DFT results

Compound  Space group  Case  Theory  Remark  Result  expt.
NaLaSn2O6  P4/mmm, tetragonal  -  PBE0@PBE  -  computed band gap 4.02 eV  -
YScIn2N4  Pm, monoclinic  (001)-plane biaxial strain: -1.5%  r²SCAN  -  longest center-to-vertex distance in the In coordination polyhedron 2.374 angstrom; strain component in the direction normal to (001) 0.795 %  -
Sn4GeSi3  Pm, monoclinic  under uniaxial strain of -2% in the [010] direction  PET-OMAD-S (machine-learned potential)  -  energy difference ΔE with respect to the unstrained lattice 2.279 meV atom⁻¹; stress along the uniaxial loading direction (positive for tension) -1.333 GPa  -
Zn3P2  Pn-3m, cubic  in the unit cell of Zn3As2  SCAN  -  computed band gap 0.00 eV  unstrained Zn3P2 (tetragonal, P42/nmc): band gap 1.5 eV (direct)
SbTeI  P2_1/c, monoclinic  -  PBE+D3(BJ)  -  volume 36.2 Å³/atom  SbTeI (C2/m): volume 34.63 Å³/atom (diffraction)
Mg3CdZn4O8  Pm  -1% uniaxial strain along [001]  PBE+D4  -  electron effective mass m* 0.20 m₀  -
bcc Fe  -  -  AM05  -  volume 10.8 Å³/atom  volume 11.84 Å³/atom (diffraction)
NaBiF2I2  P4mm, tetragonal  -  SevenNet-l3i5 (machine-learned potential)  doubtful: it relaxed to a cell whose proportions differ from the given one's by over 8%  lowest zone-centre optic mode frequency (negative when imaginary) -46.20 cm⁻¹  -
Bi5PSe3Te3  P3m1, trigonal  -  rVV10  -  modulus of rigidity (Hill average) 22.24 GPa; VRH-averaged elastic modulus E 56.12 GPa; C11 78.97 GPa; C12 23.54 GPa; C13 26.97 GPa; C33 48.44 GPa  -
Sc2Al3BN6  Cm, monoclinic  -  LDA  doubtful: it includes the strain energy of another functional's geometry  heat of formation -1.62 eV per atom  -
SnBiSbTe4  R3m  -  r2SCAN+rVV10  -  density ρ 7.033 g/cm3; ⟨dNN⟩ 3.060 angstrom; lattice constant a 4.377 angstrom; unit-cell parameter c 40.98 angstrom; mean bond length between the Te site and its 6 nearest neighbours 3.242 angstrom  -
Ti5NbN6  C2/m, monoclinic  (001)-plane biaxial strain: +3%, cell clamped out of plane  GGA-PBEsol  -  ⟨dNN⟩ 2.117 angstrom; shortest center-to-vertex distance in the Nb coordination polyhedron 2.171 angstrom; longest center-to-vertex distance in the Nb coordination polyhedron 2.218 angstrom  -
TaC  F-43m  -  LDA  -  volume 13.5 Å³/atom  TaC (Fm-3m): volume 11.04 Å³/atom (diffraction)
TaTiC2  P6_3mc, hexagonal  under an applied pressure of 5 GPa  GGA-PBE  -  volume 12.3 Å³/atom  -
Pt8GeSi3  P2/m, monoclinic  -  PET-OMAD-S (machine-learned potential)  -  volume 15.6 Å³/atom  -
inverse spinel Cd2SnO4  Imma  -  GGA-PBE  -  computed Eg^dir 0.252 eV  -
rock salt PbTe  Fm-3m, cubic  -  r²SCAN  -  volume 34.7 Å³/atom  volume 33.90 Å³/atom (diffraction)
Sb2Te3  -  sheet, biaxially strained in plane by +1%  PBE+D4  -  energy difference ΔE with respect to the unstrained lattice 1.452 meV atom⁻¹; average in-plane stress (tensile positive) 0.768 N/m  -
B2 NiAl  -  under uniaxial strain of -1% in the [110] direction  GGA-PBEsol  -  volume 11.7 Å³/atom  unstrained NiAl (Pm-3m): volume 11.96 Å³/atom (diffraction)
CaZn2P2  P-3m1, trigonal  (10-10)-plane biaxial strain: -3%  PBE0  -  computed Eg^dir 2.511 eV  -
HfZrTi2O8  C222, orthorhombic  under uniaxial strain of +2% in the [010] direction  GGA-PBEsol  -  volume 12.8 Å³/atom  -
Mg2SnSe2Te  P3m1, trigonal  under an applied pressure of 1.5 GPa  GGA-PBE  -  lattice constant a 4.079 angstrom; unit-cell parameter c 10.17 angstrom; density ρ 5.132 g/cm3; ⟨dNN⟩ 2.833 angstrom; mean bond length between the Mg site and its 6 nearest neighbours 2.829 angstrom  -
Ba2TaZrO6  P4/mmm, tetragonal  under an applied pressure of 5 GPa  GGA-PBEsol  -  volume 13.7 Å³/atom  -
NiCoB2  P2_1/m, monoclinic  -  LDA (VWN)  -  electronic DOS in a window of about ±0.2 eV centered on the Fermi energy 0.497 states/eV per atom  -